Q: What does PET-MAD-S 1.6 (machine-learned potential) give for K<sub>4</sub>HClBr<sub>2</sub> (space group #10)?
A: The volume is 31.9 Å³/atom.

Task: estimate the PBEsol result for Ta<sub>3</sub>W<sub>3</sub>Li<sub>4</sub> (space group #38).
Answer: volume 16.3 Å³/atom

Q: What does r²SCAN give for Cu<sub>4</sub>AgAl<sub>5</sub> (space group #123)?
A: The volume is 13.7 Å³/atom.

Q: What does r2SCAN+rVV10 give for h-BN (space group P63/mmc) (at 4 GPa)?
A: The volume is 8.1 Å³/atom.
In experiments on BN (P63/mmc) at ambient pressure, the volume is 9.04 Å³/atom (diffraction).

Task: estimate the HSE06 result for SrCu (space group R-3m) (-2% uniaxial strain along [0001]).
Answer: volume 31.8 Å³/atom

Q: What does PBEsol give for chalcopyrite-type CuPN<sub>2</sub>?
A: The volume is 9.5 Å³/atom.

Q: What does r²SCAN give for Nb<sub>4</sub>CN<sub>3</sub> (space group #6)?
A: The volume is 12.0 Å³/atom.

Q: What does r²SCAN give for Mg<sub>3</sub>Pt<sub>2</sub>In (space group #123)?
A: The volume is 17.8 Å³/atom.

Task: estimate the AM05 result for ordered Ga<sub>0.5</sub>Al<sub>0.5</sub>P<sub>0.5</sub>Sb<sub>0.5</sub> (space group #26).
Answer: volume 24.4 Å³/atom

Task: estimate the PBEsol result for YScSn<sub>2</sub> (space group #6).
Answer: volume 24.9 Å³/atom

Q: What does r2SCAN+D4+SOC give for ordered In<sub>0.25</sub>Al<sub>0.75</sub>P<sub>0.5</sub>Sb<sub>0.5</sub> (space group #160)?
A: The volume is 25.8 Å³/atom.

Q: What does BEEF-vdW give for Ba<sub>3</sub>Mg<sub>3</sub>Pd<sub>3</sub>Zn<sub>2</sub>Cd (space group #8)?
A: The volume is 28.0 Å³/atom.

Q: What does LDA give for Ru2RhAg (space group Pmmm)?
A: The volume is 13.9 Å³/atom.

Q: What does MACE-MPA-0 (machine-learned potential) give for NiSbO<sub>2</sub> (space group #20) (under uniaxial strain of +2% in the [100] direction) (remark: doubtful: it relaxed to a cell whose proportions differ from the given one's by over 8%)?
A: The volume is 16.2 Å³/atom.

Task: estimate the r2SCAN+rVV10 result for CsHgZn3As3 (space group Pmm2).
Answer: volume 24.0 Å³/atom

Q: What does HSE06 give for PtNiAgAl<sub>3</sub> (space group #99)?
A: The volume is 14.2 Å³/atom.

Task: estimate the rVV10 result for PtTe<sub>5</sub> (space group #65) (pressurized to 3 GPa).
Answer: volume 29.1 Å³/atom

Q: What does PBEsol give for ordered Cd<sub>0.4</sub>Hg<sub>0.4</sub>Zn<sub>0.2</sub>Se (space group #8)?
A: The volume is 27.1 Å³/atom.

Task: estimate the HSE06 result for LaTeSe2O (space group P4/nmm).
Answer: volume 23.7 Å³/atom

Task: estimate the PBEsol result for Cd<sub>3</sub>Zn<sub>3</sub>S<sub>4</sub>Te<sub>2</sub> (space group #156).
Answer: volume 24.8 Å³/atom

Q: What does vdW-DF3-opt2 give for HfSnPtSe<sub>6</sub> (space group #146) ((0001) biaxial strain, ε = +1.2%)?
A: The volume is 24.7 Å³/atom.

Q: What does PET-MAD-S 1.6 (machine-learned potential) give for MgCd4S5 (space group R3m) (-1.2% biaxial strain in the (11-20) plane)?
A: The volume is 24.5 Å³/atom.

Task: estimate the PBEsol result for LiSrAs (space group #129).
Answer: volume 22.7 Å³/atom
When LiSrAs (Pnma) is measured, the volume is 23.13 Å³/atom (295 K, diffraction).

Task: estimate the PET-OMAD-S (machine-learned potential) result for Ba2SH2 (space group P-3m1).
Answer: volume 24.9 Å³/atom